Calculated properties

| compound | symmetry | case | theory | work function [eV] | experiment |
|---|---|---|---|---|---|
| hcp Co | P63/mmc | (10-11) surface | r2SCAN | 4.8 | Co (P63/mmc): work function 5 eV (UPS) |
| Hf2CN | I41/amd | (001) surface | r2SCAN | 2.7 | - |
| Hf5Zr2N2 | C2/m, monoclinic | (20-3) slab | r2SCAN | 3.6 | - |
| Sr7LaPt2 | C2/m, monoclinic | (110) slab | r2SCAN | 2.5 | - |
| Mg2Ir3Sb | P-3m1, trigonal | (10-11) slab | r2SCAN | 4.2 | - |
| dimolybdenum boride (Mo2B) | Fddd, orthorhombic | (130) slab | r2SCAN | 4.7 | - |
| W2OsN | P-6m2, hexagonal | (0001) slab | r2SCAN | 5.8 | - |
| ordered Cu2Se2.5S0.5 | Pmmn, orthorhombic | (101) slab | r2SCAN | 5.5 | - |
| Cr3Al2Ge4 | I4/mmm, tetragonal | (001) slab | r2SCAN | 4.4 | - |
| RuBe2Si | P4/mmm, tetragonal | (110) slab | PBEsol | 5.0 | - |
| Mg2PtHg | Fm-3m, cubic | (110) slab | r2SCAN | 4.1 | - |
| Ru2HfSi | Fm-3m, cubic | (110) slab | r2SCAN | 4.2 | - |
| Pd4ZnAl3 | I4/mmm, tetragonal | (116) slab | r2SCAN | 4.6 | - |
| Sc3BiN | Pm-3m, cubic | (210) slab | r2SCAN | 3.2 | - |
| Zr2O | Pnnm, orthorhombic | (001) slab | r2SCAN | 3.2 | - |
| ThSnS | P4/nmm | (101) surface | r2SCAN+rVV10 | 4.3 | - |